With hybrid DFT (HSE06), we obtain for Co2Pd2Cu3 (space group Imm2) (on the lattice of Co2Pd2Ni3) a density of states within about 0.2 eV of the Fermi energy of 0.285 states/eV per atom, a spin polarization near E_F of -29.35 % and a highest spin magnetic moment among all atomic sites of 2.375 Bohr magnetons.

With CAM-B3LYP, we obtain for KLuTe2 (space group No. 166) a calculated minimum direct energy gap of 5.796 eV.

With DFT (r2SCAN), we obtain for Na2Li2MgZnTe4 (space group No. 8) (+1.2% uniaxial strain parallel to [010]) a CBM effective mass of 0.20 m0.

Calculations on TiFe2Ga (space group Fm-3m) (-0.75% biaxial strain in the (001) plane) with DFT (PBEsol) (remark: doubtful: the cells may differ in a second way, such as a distortion that only some of them made, so their differences needn't come from the stated change) yield a density of states within about 0.2 eV of the Fermi energy of 0.859 states/eV per atom.

With HSE06+BSE, we obtain for 2H-WSe2 (strained +1.12% in shear between [1-100] and [11-20]) a median energy of optical excitations of 3.912 eV.

Calculations on Y2C3N6 (space group No. 12) with hybrid DFT (HSE06) yield a calculated bandgap energy of 3.63 eV.

With WC, we obtain for SrLiSb (space group No. 194) a Debye temperature (elastic) of 288.0 K.

Calculations on Fe5Co2Sn (space group No. 139) with DFT (LDA) yield a calculated bandgap energy of 0.00 eV.

Calculations on MnRhCoSi (space group No. 216) (-3% biaxial (001) strain at constant perpendicular cell length) with DFT (LDA) yield a density of states within about 0.2 eV of the Fermi energy of 0.531 states/eV per atom, a Fermi velocity averaged over the Fermi surface of 3.590 10⁵ m/s, a spin polarization near E_F of 0.55 %, a highest spin magnetic moment among all atomic sites of 3.055 Bohr magnetons, a MAE (positive for easy axis) of 0.069 meV/atom and a K_u of 0.989 MJ/m³.

Calculations on AgIn4 (space group I41/a) with DFT (PBEsol) (remark: doubtful) yield a length of lattice vector c of 12.61 angstrom.

With DFT (PBEsol), we obtain for FeCoGa (space group P63/mmc) an E_form of -0.16 eV/atom.

With DFT (PBEsol), we obtain for FeSi2 (space group Cmce) (-1.5% biaxial strain in the (100) plane) (remark: doubtful: two programs disagree under PBEsol) a hole effective mass (harmonic mean over directions) of 0.887 m0. Measurements on unstrained FeSi2 (Cmce) find a hole mass of 0.9 m_e (multi-band fit to Udono's measured conductivity).

With hybrid DFT (HSE06), we obtain for Pb3Nb2TiO9 (space group No. 164) an E_form of -2.09 eV/atom.

Calculations on BiTaS4 (space group No. 12) with rev-vdW-DF2 yield a V/N of 23.3 Å³ per atom.

Calculations on Sc4ZrHg (space group No. 123) with MS1 yield a density of states within about 0.2 eV of the Fermi energy of 1.345 states/eV per atom.

With HSEsol, we obtain for K2ZrTaO6 (space group Fm-3m) a Poisson's ratio ν_H in the Hill approximation of 0.263, a v_L (polycrystal) of 7.551 km s⁻¹, an aggregate shear-wave velocity V_S of 4.280 km s⁻¹ and a Debye temperature (elastic) of 597.8 K.

With DFT (r2SCAN), we obtain for V5CuFe4 (space group P4/mmm) (remark: doubtful: it relaxed to a cell whose proportions differ from the given one's by over 8%) an E_form of 0.00 eV/atom.

With MACE-MPA-0 (machine-learned potential), we obtain for V3Mn4Ga (space group No. 47) a VRH shear modulus G of 109.3 GPa, an E_VRH of 279.6 GPa, a Poisson's ratio ν_H in the Hill approximation of 0.279, a v_L (polycrystal) of 6.881 km s⁻¹, an aggregate shear-wave velocity V_S of 3.812 km s⁻¹ and a Debye temperature (elastic) of 549.1 K.

Calculations on PtNi3Ge4 (space group No. 6) (+4.5% uniaxial deformation along [010], cell otherwise fixed) with DFT (r2SCAN) yield a density of states within about 0.2 eV of the Fermi energy of 0.342 states/eV per atom, an E_strained − E_unstrained of 17.12 meV/atom and a σ (uniaxial, tension positive) of 8.305 GPa.

Calculations on Ga2Al4As3Sb3 (space group No. 156) with PBEsol+D3 (remark: doubtful: it includes the strain energy of another functional's geometry) yield an E_form of -0.20 eV/atom.

Calculations on LaCrO4 (space group I41/a) (no spin) with TASK yield a calculated bandgap energy of 0.00 eV.

With PBEsol+DMFT, we obtain for HfZr2PdNi3Sb4 (space group Pm) (-1.6% biaxial strain in the (001) plane) a calculated bandgap energy of 0.00 eV.

Calculations on Ga4N3P (space group Amm2) with DFT (PBEsol) yield a VRH shear modulus G of 77.35 GPa, an E_VRH of 196.3 GPa, a Poisson's ratio ν_H in the Hill approximation of 0.269, an empirical Vickers hardness estimate of 11.68 GPa, a v_L (polycrystal) of 6.695 km s⁻¹ and an aggregate shear-wave velocity V_S of 3.765 km s⁻¹.

Calculations on NiPt3S4 (space group No. 69) with TM yield a calculated bandgap energy of 0.00 eV.

Calculations on Ta2SnO6 (space group No. 12) (-0.8% biaxial strain parallel to (001)) with hybrid DFT (HSE06) yield a calculated minimum direct energy gap of 3.674 eV.

Calculations on VCo2Al (space group No. 123) with DFT (r2SCAN) yield an E_form of -0.41 eV/atom.

Calculations on Sc2Rh4Ag2B (space group No. 139) with MACE-MPA-0 (machine-learned potential) yield a stiffness matrix element C44 of 36.69 GPa, a Poisson's ratio ν_H in the Hill approximation of 0.359, a v_L (polycrystal) of 4.844 km s⁻¹, an aggregate shear-wave velocity V_S of 2.271 km s⁻¹ and a Debye temperature (elastic) of 306.8 K.

Calculations on TiCoSi (space group No. 62) (-2.4% biaxial strain parallel to (001)) with LAK yield a density of states within about 0.4 eV of the Fermi energy of 0.692 states/eV per atom.

With r2SCAN+rVV10, we obtain for Nb6FeBi2 (space group No. 189) a density of states within about 0.2 eV of the Fermi energy of 0.717 states/eV per atom.

With DFT (r2SCAN), we obtain for Ca3PSb (space group No. 59) (lattice parameters set to Sr3PSb values) a median energy of optical excitations of 3.324 eV.

With DFT (LDA), we obtain for Co5Al (space group No. 123) a density of states within about 0.2 eV of the Fermi energy of 1.277 states/eV per atom, a spin polarization near E_F of -71.86 % and a highest spin magnetic moment among all atomic sites of 1.648 Bohr magnetons.

Calculations on CsMg2Cd2As3 (space group P4mm) with DD-RSH-CAM yield a calculated minimum direct energy gap of 1.681 eV.